Within PBE+D3, K2Mg(CO3)2 (potassium magnesium carbonate) (#166) is found to have a calculated band gap of 4.1 eV.
Within HSE06+D3, orthorhombic palladium diselenide (#61) is found to have a calculated E_g^dir of 1.18 eV.
B2 LuIr (#221) was studied in HSE06, corrected for spin-orbit coupling, where its enthalpy of formation equals -1.0 eV atom⁻¹. As measured, it has a formation enthalpy of -171 kJ/mol (298 K, high temperature calorimetry).
zinc blende mercury selenide (#216) was studied in DFT (PBE), where its elastic stiffness constant C33 equals 52.3 GPa, its elastic stiffness constant C44 equals 21.3 GPa and its elastic stiffness constant C66 equals 21.3 GPa. Experiment gives it a C44 of 22.7 GPa (zinc blende, 292 K, ultrasound).
Within PBE0, Re2Al (I4/mmm) is found to have a unit cell dimension a of 2.988 Å and a lattice constant c of 9.478 Å. When it is measured, a = 2.98, c = 9.58 Å (powder).
Within DFT (LDA), villiaumite (sodium fluoride) is found to have a high-frequency dielectric constant of 1.93. When it is measured, the electronic permittivity is 1.7 (table mostly at 300 K).
Bi4Ge3O12 (bismuth germanate) (#220) was studied in r2SCAN+D3, where its elastic stiffness constant C33 equals 128 GPa, its elastic stiffness constant C44 equals 45.1 GPa and its elastic stiffness constant C66 equals 45.1 GPa. In experiments on it, the C44 is 43.6 GPa (single crystal, 298 K).
Within r2SCANh, K2Sn2S5 (#15) is found to have a unit cell dimension a of 11.125 Å, a lattice constant b of 7.833 Å, a lattice constant c of 11.635 Å and a crystallographic angle β of 108.36 degrees.